Calculated properties

MEAM (force field) gives intermetallic Pt₇Cu₄ (010) [P1̄] (thickness t = 4.6 Å) a γ_surf of 1.86 J m-2.
DFT-PBEsol gives double perovskite La₂CoPtO₆ an isotropic shear modulus μ (Hill approximation) of 42.89 GPa, an E_Hill of 119.1 GPa, a maximum local spin moment of 2.356 μB, a Poisson's ratio (Hill) of 0.388, an isotropic aggregate V_P of 5.253 km s⁻¹ and a v_t (polycrystal) of 2.247 km s⁻¹. In experiments on it, the ordered moment is 2.8 μB (monoclinic double perovskite, for Co, 12 K, neutron powder diffraction).
DFT-r2SCAN gives intermetallic Zr₂AuZn (110) [P4/mmm] (thickness t = 8.7 Å) a calculated energy band gap of 0.00 eV.
DFT-r2SCAN gives the (10-11) surface of In2Sn7 [P-31m] (8.5 Å film) a γ_surf of 0.31 J m-2.
MS-PBEl predicts that intermetallic Au₃Ag₃Al₂ (101̄0) [P6̄2m] (thickness t = 12.5 Å) has a N(E) within ~0.2 eV of E_F of 0.285 states/eV per atom.
DFT-r2SCAN gives a neutral vacancy on the arsenic sublattice in H₂MnAsO₅ [C2/c] (36-atom host supercell, chemical potentials taken from the elemental phases) (remark: not the ground state) a formation energy E_f of 9.63 eV.
HISS predicts that gold at the silver position in intermetallic BaAg₂Al [P6₃/mmc] (on 1 of 16 sublattice sites) has a N(E) within ~0.4 eV of E_F of 0.449 states/eV per atom.
DFT-HSE06 gives the (100) facet of Ti₃MoC₄ (titanium molybdenum carbide) [I4/mmm] (thickness t = 6.4 Å) (remark: doubtful: it includes the strain energy of another functional's geometry) a γ_surf of 1.59 J m-2.
LDA (VWN) predicts that intermetallic Sc₄Au₂CuGa (112̄0) [R3̄m] (thickness t = 11.7 Å) has a N(E) within ~0.2 eV of E_F of 0.894 states/eV per atom.
DFT-PBEsol gives intermetallic Ti₄Cu₂Al₃Pt [Amm2] a mean atomic volume of 14.6 Å^3/atom.
DFT-HSE06 gives EuFCl [P4/nmm] a calculated maximum gap around the Fermi energy of 2.878 eV, a calculated energy of the lowest unoccupied state relative to the highest occupied state of 2.878 eV and a maximum local spin moment of 6.861 μB.
DFT-r2SCAN gives Mo substituting for Co in Heusler Co2MnGa [Fm-3m] (1 in 16) (remark: doubtful) a N(E) within ~0.4 eV of E_F of 0.816 states/eV per atom, a spin polarization P close to the Fermi level of -3.60 %, a net μ_spin per cell of 34.32 μB and a maximum local spin moment of 3.070 μB.